First-principles data

Compound  Symmetry  System  expt.  Method  Result
ordered PdGe0.25Si0.75  Pm  biaxially strained by -3% in the ordered crystal's own (010) plane  -  DFT-PBE  a 5.508 Å; unit-cell edge length b 3.646 Å; c-axis lattice parameter 6.042 Å
Ba2Li2CS  P-6m2  -  -  DFT (r2SCAN)  a 4.174 Å; c-axis lattice parameter 8.724 Å
Ni3PtSi4  Pm  -  -  DFT (r2SCAN)  a 5.226 Å; unit-cell edge length b 3.413 Å; c-axis lattice parameter 5.706 Å
VCoSi  F-43m  -  -  DFT (r2SCAN)  a 5.381 Å; density ρ 5.880 g/cm3; mean nearest-neighbor separation 2.330 Å; minimum atomic pair distance r_min 2.330 Å
orthorhombic ZnGeN2  Pna2_1  -  a = 5.467, b = 6.446, c = 5.191 Å (powder XRD, on the paper's own axes)  DFT-PBEsol  a 5.447 Å; unit-cell edge length b 6.412 Å; c-axis lattice parameter 5.189 Å; density ρ 6.085 g/cm3; mean nearest-neighbor separation 1.899 Å; minimum atomic pair distance r_min 1.856 Å
BaTiO3  Cmm2  Zr substituting for Ti, under +3% of biaxial strain in the (110) plane, 1 in 6  -  DFT-PBE  a 5.637 Å; unit-cell edge length b 5.821 Å; c-axis lattice parameter 4.354 Å; mean nearest-neighbor distance d_NN of the dopant site 1.999 Å; atomic volume change ΔΩ/Ω_0 1.090 %
α-Hf  -  -  a = 3.195, c = 5.051 Å (α, hcp), density 13.31 g/cm³ (α, hexagonal, 293 K)  DFT-PBE  a 3.207 Å; c-axis lattice parameter 5.063 Å; density ρ 13.14 g/cm3; mean nearest-neighbor separation 3.136 Å; minimum atomic pair distance r_min 3.136 Å
ordered SnSe1.25S0.75  Cm  -  -  DFT (r2SCAN)  a 13.14 Å; unit-cell edge length b 7.538 Å; c-axis lattice parameter 7.697 Å
W2Mo2SSe7  P3m1  Bi substituting for W (site 2 of 2), 1 in 6  -  PBE+D3(BJ)  a 3.325 Å; c-axis lattice parameter 25.26 Å; mean dopant-site bond length (CN = 6) 2.804 Å; atomic volume change ΔΩ/Ω_0 3.404 %
Se  P3121  -  a = 4.36 Å (γ, hexagonal)  PBE+D3(BJ)  a 4.045 Å; c-axis lattice parameter 5.135 Å
PbSn2SSe2  P3m1  Bi substituting for Sn (next to 3 S and 3 Se), 25% Bi  -  DFT (r2SCAN)  a 4.228 Å; c-axis lattice parameter 10.64 Å; mean dopant-site bond length (CN = 6) 2.946 Å; atomic volume change ΔΩ/Ω_0 1.475 %
hexagonal MoP  -  point defect S_P, 5.56% S substitution  -  DFT-PBE  a 3.242 Å; c-axis lattice parameter 3.189 Å; mean dopant-site bond length (CN = 6) 2.456 Å; atomic volume change ΔΩ/Ω_0 0.016 %
MoReS4  Pmmn  -  -  PBE+D3(BJ)  a 3.113 Å; unit-cell edge length b 12.06 Å; c-axis lattice parameter 5.447 Å; density ρ 6.666 g/cm3; mean nearest-neighbor separation 2.385 Å; average spacing between adjacent layers 6.029 Å
MnFe2Co  P4mm  point defect Ti_Mn, 12.5% Ti substitution  -  DFT-PBEsol  a 2.796 Å; c-axis lattice parameter 5.623 Å; mean dopant-site bond length (CN = 8) 2.459 Å; atomic volume change ΔΩ/Ω_0 0.976 %
hcp Ru  P63/mmc  -  a = 2.706, c = 4.282 Å (hcp)  DFT-PBE  a 2.721 Å; c-axis lattice parameter 4.298 Å
B3 AlP  -  point defect Si_P, 1 of 16 replaced  -  DFT-PBE  a 5.521 Å; mean dopant-site bond length (CN = 4) 2.431 Å; atomic volume change ΔΩ/Ω_0 0.851 %